When ScRbO2 [P63/mmc] (at a pressure of 3 GPa) is calculated with SevenNet-0 (machine-learned potential), the volume per atom is 14.6 Å^3/atom. Experiment gives ScRbO2 (P63/mmc) at ambient pressure a volume of 14.63 Å³/atom (diffraction). When Fr2CuBr5 [P4/mmm] is calculated with r2SCAN, the volume per atom is 38.7 Å^3/atom. When CuIrZr [Cmcm] is calculated with SevenNet-0 (machine-learned potential), the volume per atom is 16.6 Å^3/atom. We ran r2SCAN on SnIn [P4/mmm] (at a pressure of 1 GPa) and found that its volume per atom is 26.4 Å^3/atom. We ran PET-OMat-S+D3(BJ) (machine-learned potential) on Sr4Sb2O [I4mm] and found that its volume per atom is 30.0 Å^3/atom. When Ni8PdCo3 [C2/m] is calculated with EAM (force field), the volume per atom is 11.3 Å^3/atom. When ordered Mg0.5Hg0.5O [R-3m] (-1% [1-100] uniaxial strain) is calculated with PBEsol, the volume per atom is 13.3 Å^3/atom. When BiSbGeO5 [Cm] (+1.6% uniaxial strain along [001]) is calculated with CHGNet 0.3.0+D3(BJ) (machine-learned potential), the volume per atom is 14.2 Å^3/atom. We ran HSE06 on Ga4Ge2TeSe [I-4] and found that its volume per atom is 25.4 Å^3/atom. We ran PET-OMAD-S+D3(BJ) (machine-learned potential) on HfPbO3 [R3c] and found that its volume per atom is 13.6 Å^3/atom. When HfPbO3 (Pbam) is measured, the volume is 14.10 Å³/atom (100 K, diffraction). When NbRh2Al [P4/mmm] is calculated with r2SCAN, the volume per atom is 14.4 Å^3/atom. We ran MACE-MPA-0+D3(BJ) (machine-learned potential) on RhAsS [Pmn21] and found that its volume per atom is 16.8 Å^3/atom.